Simulation summary

## Ti2NiAl7 (No. 139)
r2SCAN results
bulk modulus K: 122 GPa

## TaVCo (No. 63)
r2SCAN results
ΔHf: -0.17 eV atom⁻¹

## CdPdCl4 (P-421m)
r2SCAN+rVV10 results
calculated bandgap energy: 0.71 eV

## TlFe2OF5 (Immm)
r2SCAN+U results
ΔHf: -2.25 eV atom⁻¹

## Mo2SeS3 (No. 11)
HSE06 results
calculated bandgap energy: 1.37 eV
measured: Mo2SeS3 (alloy, P63/mmc): optical gap = 1.79 eV (1 layer, photoluminescence)

## BaZnF4 (No. 88)
r2SCAN+rVV10 results
magnetization M: 0.00 μB/atom

## KScV3O5 (P2/m)
r2SCAN+U results
remark: the magnetic order is undecided
magnetization M: 0.15 μB/atom

## Fe2HfCl10 (No. 12)
r2SCAN+rVV10 results
volumetric mass density: 3.42 g cm⁻³
energy above the convex hull of competing phases: 28 meV per atom
E_coh per atom: 3.80 eV atom⁻¹

## CsNbCl6 (P-31c)
PBE results
ΔHf: -1.56 eV atom⁻¹

## MnFeRuSb (No. 216)
r2SCAN results
volumetric mass density: 9.60 g cm⁻³
energy above the convex hull of competing phases: 150 meV per atom
E_coh per atom: 4.21 eV atom⁻¹
total density of states (TDOS) at EF: 0.44 per eV per atom

## Pb2ZnWO6 (No. 62)
r2SCANh results
calculated smallest direct band-gap energy Eg,dir: 3.53 eV
calculated band gap with SOC: 3.48 eV
volumetric mass density: 9.57 g cm⁻³
energy above the convex hull of competing phases: 36 meV per atom

## PbI2 (No. 194)
r2SCAN+rVV10 results
magnetization M: 0.00 μB/atom

## SrCrAsF (P4/nmm)
r2SCAN results
magnetization M: 0.00 μB/atom

## CrSiF6 (No. 2)
r2SCAN+rVV10 results
maximum atomic magnetic moment μ_max: 3.17 Bohr magnetons
μ_0M_s: 0.52 T
energetic preference for ferromagnetism over the lowest-lying alternative ordering: 0.0 meV per magnetic atom

## Tl2Hg3Se4 (No. 21)
r2SCAN+rVV10 results
volumetric mass density: 8.72 g cm⁻³
energy above the convex hull of competing phases: 124 meV per atom
E_coh per atom: 2.18 eV atom⁻¹

## Sc2Mn4SiP2 (No. 38)
r2SCAN results
magnetization M: 0.53 μB/atom

## RbK3S2 (P-4m2)
HSE06 results
calculated bandgap energy: 3.10 eV

## BaMnO3 (No. 187)
HSE06 results
calculated bandgap energy: 3.53 eV

## BaHf(PO4)2 (C2/m)
r2SCAN results
ΔHf: -3.10 eV atom⁻¹

## BiBS3 (No. 173)
r2SCAN+rVV10 results
mean atomic volume: 22.5 A^3/atom

## Ni6As (R-3)
PBE results
volumetric mass density: 9.02 g cm⁻³
E_coh per atom: 4.58 eV atom⁻¹
total density of states (TDOS) at EF: 1.55 per eV per atom

## NaCrSe2 (Fd-3m)
PBE results
mean atomic volume: 20.7 A^3/atom
measured: NaCrSe2 (R-3m): volume = 20.50 Å³/atom (300 K, diffraction)

## CaAl2Si2-type BaCd2As2
a fit to the RPA's screening (on r2SCAN's bands) results
range-separation parameter μ: 1.21 Å⁻¹

## Ca2Ag2In (No. 127)
r2SCAN results
mean atomic volume: 25.1 A^3/atom